According to DFT (PBEsol), ordered Ta<sub>0.5</sub>Nb<sub>0.5</sub>P (Cm) has an a-axis length of 11.77 Å, a unit cell dimension b of 3.309 Å, a c-axis lattice parameter of 6.637 Å, a ρ<sub>calc</sub> of 8.989 g/cm^3, a mean distance to the closest neighbouring atom of 2.515 Å and a β angle of the conventional unit cell of 106.3 deg. At the DFT (PBE) level, Al2AsSb (P-4m2) (+2% biaxial strain in the (001) plane) shows an a-axis length of 4.317 Å, a c-axis lattice parameter of 5.865 Å, a ρ<sub>calc</sub> of 3.808 g/cm^3, a mean distance to the closest neighbouring atom of 2.580 Å, a minimum first-shell distance around As of 2.548 Å and a maximum first-shell As–neighbour separation r<sub>max</sub> of 2.548 Å. Experiment gives K3NbO8 (I-42m) a = 6.803 Å (powder X-ray diffraction). At the DFT (PBEsol) level, K<sub>3</sub>NbO<sub>8</sub> (I-42m) shows an a-axis length of 6.792 Å, a c-axis lattice parameter of 7.768 Å, a ρ<sub>calc</sub> of 3.134 g/cm^3 and a mean distance to the closest neighbouring atom of 1.832 Å. As measured, EuCo2Al9 (P6/mmm) has a = 7.865, c = 3.898 Å (293 K, diffraction). According to PBE+U, EuCo<sub>2</sub>Al<sub>9</sub> (P6/mmm) has an a-axis length of 7.884 Å and a c-axis lattice parameter of 3.899 Å. According to DFT (PBEsol), a nanosheet of platinum diselenide has an a-axis length of 3.700 Å, a mean distance to the closest neighbouring atom of 2.499 Å and a thickness d from the bottommost to the topmost atom of 2.593 Å. At the DFT (PBE) level, ordered V<sub>3</sub>Ge<sub>0.5</sub>Si<sub>0.5</sub> (Pm-3) shows an a-axis length of 4.733 Å, a ρ<sub>calc</sub> of 6.366 g/cm^3, a mean distance to the closest neighbouring atom of 2.389 Å, a minimum first-shell distance around V of 2.303 Å and a maximum first-shell V–neighbour separation r<sub>max</sub> of 2.898 Å. At the DFT (PBEsol) level, ZrAgGe (I4/mmm) shows an a-axis length of 3.876 Å, a c-axis lattice parameter of 14.30 Å, a ρ<sub>calc</sub> of 8.402 g/cm^3, a mean distance to the closest neighbouring atom of 2.721 Å, a minimum first-shell distance around Ge of 2.711 Å and a maximum first-shell Ge–neighbour separation r<sub>max</sub> of 2.785 Å. According to DFT (PBE), Bi<sub>2</sub>FeAlO<sub>6</sub> (R-3) (-1% equibiaxial strain in (0001)) has an a-axis length of 5.525 Å, a c-axis lattice parameter of 13.37 Å, a ρ<sub>calc</sub> of 8.409 g/cm^3, a mean distance to the closest neighbouring atom of 2.029 Å, a minimum first-shell distance around O of 1.927 Å and a maximum first-shell O–neighbour separation r<sub>max</sub> of 2.049 Å. At the DFT (PBEsol) level, TiTa<sub>6</sub> (R-3) shows an a-axis length of 12.26 Å, a c-axis lattice parameter of 2.820 Å, a ρ<sub>calc</sub> of 15.38 g/cm^3, a mean distance to the closest neighbouring atom of 2.820 Å, a minimum first-shell distance around Ta of 2.820 Å and a maximum first-shell Ta–neighbour separation r<sub>max</sub> of 2.852 Å. At the PBE+U level, GdIr<sub>2</sub>Ga<sub>3</sub> (Cmcm) shows an a-axis length of 9.376 Å, a unit cell dimension b of 8.051 Å and a c-axis lattice parameter of 5.698 Å. In the lab, unstrained BaFe2Al9 (P6/mmm) shows a density of 3.64 g/cm³ (single crystal, measured density). In the lab, unstrained BaFe2Al9 (P6/mmm) shows a = 8.019, c = 3.935 Å (300 K, neutron powder diffraction). At the DFT (PBE) level, BaFe2Al9 (P6/mmm) (-1% biaxial strain in the (0001) plane) shows an a-axis length of 7.924 Å, a c-axis lattice parameter of 3.971 Å, a ρ<sub>calc</sub> of 3.782 g/cm^3, a mean distance to the closest neighbouring atom of 2.528 Å, a minimum first-shell distance around Fe of 2.288 Å and a maximum first-shell Fe–neighbour separation r<sub>max</sub> of 2.555 Å. According to DFT (PBEsol), PbSrFeBiO<sub>6</sub> (F-43m) (under 9 GPa pressure) (remark: not the ground state) has an a-axis length of 7.964 Å, a ρ<sub>calc</sub> of 8.622 g/cm^3, a mean distance to the closest neighbouring atom of 2.065 Å, a minimum first-shell distance around Sr of 2.820 Å, a maximum first-shell Sr–neighbour separation r<sub>max</sub> of 2.820 Å and a volume change of -5.919 %. According to DFT (PBE), PtPdAuIn (Pmm2) has an a-axis length of 3.033 Å, a unit cell dimension b of 3.828 Å, a c-axis lattice parameter of 5.937 Å, a ρ<sub>calc</sub> of 14.78 g/cm^3, a mean distance to the closest neighbouring atom of 2.849 Å and a minimum first-shell distance around Pd of 2.852 Å. As measured, LiPt7 (Fm-3m) has a = 7.725 Å (diffraction). At the DFT (PBEsol) level, LiPt7 (Fm-3m) shows an a-axis length of 7.745 Å, a ρ<sub>calc</sub> of 19.62 g/cm^3 and a mean distance to the closest neighbouring atom of 2.738 Å. Experiment gives NbOCl3 (P42/mnm) at ambient pressure a density of 3.05 g/cm³. Experiment gives NbOCl3 (tetragonal, P42/mnm) at ambient pressure a = 10.87, c = 3.96 Å. At the r2SCAN+D3(BJ) level, niobium oxytrichloride (P4<sub>2</sub>/mnm) (under 3 GPa pressure) shows an a-axis length of 10.36 Å, a c-axis lattice parameter of 3.769 Å, a ρ<sub>calc</sub> of 3.535 g/cm^3, a mean distance to the closest neighbouring atom of 2.174 Å, a minimum first-shell distance around O of 1.901 Å and a maximum first-shell O–neighbour separation r<sub>max</sub> of 1.901 Å. Measurements on Sb2Se3 (Pnma) find a = 11.77, b = 3.962, c = 11.62 Å (diffraction, on the paper's own axes). Measurements on unstrained Sb2Se3 (orthorhombic, Pnma) find a density of 5.8 g/cm³. According to PBE+D3(BJ), Sb2Se3 (Pnma) (+1.5% biaxial strain in the (100) plane) has an a-axis length of 11.53 Å, a unit cell dimension b of 4.049 Å, a c-axis lattice parameter of 11.48 Å, a ρ<sub>calc</sub> of 5.955 g/cm^3, a mean distance to the closest neighbouring atom of 2.688 Å and a minimum first-shell distance around Se of 2.634 Å.